Calculated properties

DFT-r2SCAN run on LiAgAu2Ti2O6 in C2 finished: average volume per atom = 12.2 Å^3/atom
DFT-r2SCAN run on K2Pd6Si in Fm-3m finished: average volume per atom = 18.3 Å^3/atom
DFT-r2SCAN run on Mg3Pt4Au2Ga2Bi in I4/mmm finished: average volume per atom = 17.2 Å^3/atom
DFT-PBEsol run on Sc3Al2 in P42/mnm finished: average volume per atom = 20.6 Å^3/atom
DFT-r2SCAN run on CrB2 (chromium diboride) in Pbam finished: average volume per atom = 8.6 Å^3/atom; vs expt.: CrB2 (P6/mmm): volume 7.82 Å³/atom (diffraction)
DFT-r2SCAN run on RhO2 (rhodium dioxide) in Pa-3 finished: average volume per atom = 9.5 Å^3/atom
r2SCAN+D4 run on Ge2Si5H2 in Cmcm finished: average volume per atom = 18.4 Å^3/atom
r2SCAN+rVV10 run on Ti3Cu2ZnAl6 in P4/mmm finished: average volume per atom = 14.6 Å^3/atom
r2SCAN+rVV10 run on Cs2GeCl4 in P21212 finished: average volume per atom = 36.1 Å^3/atom
r2SCAN+U run on NiAlO(AsO4) in P-1 finished: average volume per atom = 10.3 Å^3/atom
DFT-r2SCAN run on Ti5V2B6C3 in Cmmm finished: average volume per atom = 9.3 Å^3/atom
r2SCAN+rVV10 run on Bi31TcAs16TeS31 in Pm finished: average volume per atom = 25.7 Å^3/atom